| Compound | Space group | Case | Theory | Remark | Result | expt. |
|---|---|---|---|---|---|---|
| PtFe | C2/m | - | DFT (PBEsol) | - | ΔHf -0.1 eV per atom | PtFe (P4/mmm): formation enthalpy -45.9 kJ/mol (give or take 0.02) |
| MoSeTe | - | ultrathin sheet | DFT (PBEsol) | doubtful | E_vac − E_CBM 4.1 eV | - |
| 2H-SiC | P6_3mc | starting prototype: wurtzite | DFT (PBE) | - | energy relative to the P63mc (form 1) phase 3.48 meV atom⁻¹ | - |
| LaHfNO2 | I2_12_12_1 | - | optB88-vdW | doubtful: it includes the strain energy of another functional's geometry | ΔHf -3.2 eV per atom | - |
| ordered K0.8Li0.2F | R-3m | - | SevenNet-0 (machine-learned potential) | without LO-TO splitting | highest optical phonon frequency at Γ 396 1/cm | - |
| wurtzite Si0.5Ge0.5 | - | - | DFT-LDA | - | GH 61.90 GPa; polycrystalline Young's modulus (Hill) 149.8 GPa; total energy with respect to the Pmma structure 21.87 meV atom⁻¹; ν_VRH 0.210; theoretical Vickers hardness (Hv, empirical model) 9.347 GPa | - |
| Heusler ZnCo2Ge | - | - | r2SCAN meta-GGA | - | N(E) within ~0.2 eV of EF 0.496 states/eV per atom; mean carrier speed at the Fermi energy 5.092 10⁵ m/s; spin polarisation near the Fermi level 27.61 %; maximum atom-resolved spin moment 0.553 μB | - |
| spinel Cd2SnO4 | - | - | MACE-MPA-0 (machine-learned potential) | - | ΔHf -1.4 eV per atom | - |